Al2NP (space group P3m1), Hg-for-Al substitution (Hg_{Al}) (3-fold site), 1 in every 18 substituted by DFT-PBE -> unit-cell parameter a 3.491 Å, length of lattice vector c 5.883 Å, average nearest-neighbor distance at the 3-coordinate dopant site 2.481 Å, volume change per atom 1.819 %
wolframite-type MnMoO4, Fe-for-Mn substitution (Fe_{Mn}), 1 in every 4 substituted by DFT-PBEsol (remark: not the ground state) -> unit-cell parameter a 4.650 Å, b-axis length 5.648 Å, length of lattice vector c 4.926 Å, average nearest-neighbor distance at the 6-coordinate dopant site 2.043 Å, volume change per atom -0.838 %
Sb2InP3 (space group P-6m2) by DFT-PBE -> unit-cell parameter a 4.646 Å, length of lattice vector c 8.665 Å, D_calc 4.626 g/cm³, nearest-neighbor distance averaged over all atoms 2.682 Å, shortest interatomic distance 2.682 Å
PbS2 (space group Ibam), under +1% of biaxial strain in the (100) plane by DFT-PBEsol -> unit-cell parameter a 5.995 Å, b-axis length 6.131 Å, length of lattice vector c 7.536 Å
TiRuO4 (space group P-421m) by DFT-r2SCAN -> unit-cell parameter a 4.611 Å, length of lattice vector c 5.913 Å
MoReS2Te2 (space group Imm2) by DFT-r2SCAN -> unit-cell parameter a 7.027 Å, b-axis length 7.350 Å, length of lattice vector c 10.30 Å
InBi (space group P4/nmm) by DFT-PBEsol -> unit-cell parameter a 4.872 Å, length of lattice vector c 4.910 Å, D_calc 9.228 g/cm³, nearest-neighbor distance averaged over all atoms 3.107 Å, average distance d_avg from Bi to the 4 nearest atoms 3.107 Å; vs experiment: a = 4.959, c = 4.84 Å (15 K, quoted from Kubiak and Janczak)
MnFe2Co2 (space group C2/m) by DFT-PBE -> unit-cell parameter a 9.062 Å, b-axis length 2.835 Å, length of lattice vector c 6.360 Å, D_calc 8.097 g/cm³, nearest-neighbor distance averaged over all atoms 2.455 Å, conventional unit-cell parameter β 134.4 deg
Si6C5Ge (space group Pmm2) by DFT-r2SCAN -> unit-cell parameter a 3.126 Å, b-axis length 9.853 Å, length of lattice vector c 4.531 Å
CdCr2S4 thiospinel, Co-for-Cr substitution (Co_{Cr}), dopant: Co, 25% by DFT-PBEsol -> unit-cell parameter a 10.05 Å, average nearest-neighbor distance at the 6-coordinate dopant site 2.280 Å, volume change per atom -3.106 %
LaPt2Si2 (space group I4/mmm) by DFT-PBEsol -> unit-cell parameter a 4.238 Å, length of lattice vector c 9.968 Å
Fe4Co3Pd (space group Im-3m) by DFT-PBEsol -> unit-cell parameter a 5.715 Å
Bi4Sb2Te9, sheet by DFT-r2SCAN -> unit-cell parameter a 4.364 Å, b-axis length 11.58 Å, vertical height h between the lowest and highest atoms 7.561 Å
Ti2TaNbRu4 (space group R-3m), W-for-Nb substitution (W_{Nb}), 1 in every 4 substituted by DFT-r2SCAN -> unit-cell parameter a 4.400 Å, length of lattice vector c 21.61 Å, average nearest-neighbor distance at the 8-coordinate dopant site 2.715 Å, volume change per atom -0.346 %
MnP-type PdSi (space group Pnma) by DFT-PBE -> unit-cell parameter a 5.616 Å, b-axis length 3.461 Å, length of lattice vector c 6.194 Å; vs experiment: a = 5.617, b = 3.391, c = 6.153 Å (diffraction, on the paper's own axes)
Mg2SO (space group P4/mmm), F-for-S substitution (F_{S}), (001)-oriented, in-plane biaxial strain of +0.5%, 1 of 8 sites doped by DFT-PBEsol -> unit-cell parameter a 3.418 Å, length of lattice vector c 4.722 Å, average nearest-neighbor distance at the 6-coordinate dopant site 2.322 Å, volume change per atom -0.464 %
Sn4S5Se3 (space group P1), Cl-for-S substitution (Cl_{S}) (site 5 of 5), 1 in every 10 substituted by PBE+D3(BJ) -> unit-cell parameter a 3.760 Å, b-axis length 6.476 Å, length of lattice vector c 12.38 Å, average nearest-neighbor distance at the 3-coordinate dopant site 2.782 Å, volume change per atom 0.807 %
wurtzite BeSe by DFT-PBE -> unit-cell parameter a 3.656 Å, length of lattice vector c 6.027 Å, D_calc 4.189 g/cm³, nearest-neighbor distance averaged over all atoms 2.243 Å, shortest interatomic distance 2.243 Å; vs experiment: BeSe (sphalerite, F-43m): density = 4.315 g/cm³
thortveitite-type Cd2As2O7 (space group C2/m) by DFT-PBEsol -> unit-cell parameter a 6.983 Å, b-axis length 9.098 Å, length of lattice vector c 4.906 Å, D_calc 5.293 g/cm³, nearest-neighbor distance averaged over all atoms 1.800 Å, conventional unit-cell parameter β 101.6 deg; vs experiment: a = 6.945, b = 9.037, c = 4.853 Å (X-ray diffraction, on the paper's own axes)
Sn4SeTe3 (space group C2/m), Al-for-Sn substitution (Al_{Sn}) (next to 2 Se and 4 Te), dopant: Al, 25% by DFT-PBEsol -> unit-cell parameter a 14.43 Å, b-axis length 4.177 Å, length of lattice vector c 7.556 Å, average nearest-neighbor distance at the 6-coordinate dopant site 2.854 Å, volume change per atom -6.534 %
GeSb2S4 (space group R3m), Cl-for-S substitution (Cl_{S}) (site 2 of 4), dopant: Cl, 6.25% by rev-vdW-DF2 -> unit-cell parameter a 3.862 Å, length of lattice vector c 38.38 Å, average nearest-neighbor distance at the 3-coordinate dopant site 2.872 Å, volume change per atom 1.743 %
Sc4S3Se3, two-dimensional structure by DFT-PBE -> unit-cell parameter a 3.807 Å, b-axis length 6.591 Å, vertical height h between the lowest and highest atoms 6.328 Å
CaMgHf2P4 (space group P4/mmm) by DFT-PBE -> unit-cell parameter a 5.386 Å, length of lattice vector c 5.348 Å
ZnSnSb2 (space group I-42d) by DFT-PBEsol -> unit-cell parameter a 6.277 Å, length of lattice vector c 12.62 Å; vs experiment: a = 6.28, c = 12.56 Å (chalcopyrite)